Calculated properties

- orthorhombic LaYO3 (space group Pnma), (100) surface, 12.1 Å film: HISS computed lowest direct bandgap 5.048 eV
- orthorhombic MgPb2SSe2(100) slab (space group Imm2), 10.2 Å slab: PBEsol (remark: doubtful: the gap is so narrow that the bands may be crossed or inverted) computed lowest direct bandgap 0.304 eV
- monoclinic Ga2Si2O7(010) slab (space group P21/c), 4.7 Å slab: GW (G0W0 from r2SCAN) computed lowest direct bandgap 6.152 eV
- orthorhombic CsI2Br(010) slab (space group Pnma), 13.1 Å slab: HSE06 computed lowest direct bandgap 2.998 eV
- potassium copper telluride (KCuTe), (11-20)-oriented film, roughly 11 angstroms thick, using the ordered phase's crystallographic axes, outermost potassium atoms replaced by sodium: HISS computed lowest direct bandgap 2.475 eV
- orthorhombic ordered Cd0.2Zn0.8S(010) slab (space group Imm2), 9.6 Å slab: HISS computed lowest direct bandgap 3.668 eV; vs expt.: Cd0.2Zn0.8S (alloy, F-43m): band gap 3.25 eV (film, 190 nm, optical absorption)
- tetragonal FrLiZnPo2 (space group I-4m2): SG4 computed lowest direct bandgap 0.489 eV
- hexagonal zinc telluride (ZnTe) (space group P6422), (11-20) slab, 9.2 Å slab: PBEsol computed lowest direct bandgap 0.595 eV; vs expt.: bulk ZnTe (F-43m): band gap 2.26 eV (bulk)
- rhombohedral beryllium cadmium zinc sulfide (BeCd2ZnS4) (space group R3m): vdW-DF2 computed lowest direct bandgap 1.453 eV
- SrRuOsO6 (space group P312): HSE06 (remark: doubtful) computed lowest direct bandgap 1.062 eV, maximum local spin moment 1.467 Bohr magnetons
- barium strontium sulfide (Ba2SrS3), (100)-oriented film, t_film ≈ 11 Å, surface ∥ parent {110}_cubic: HISS computed lowest direct bandgap 3.009 eV
- monoclinic magnesium zinc oxide (MgZn5O6) (space group C2/m), (100) slab, 6.4 Å slab: EV93 computed lowest direct bandgap 1.039 eV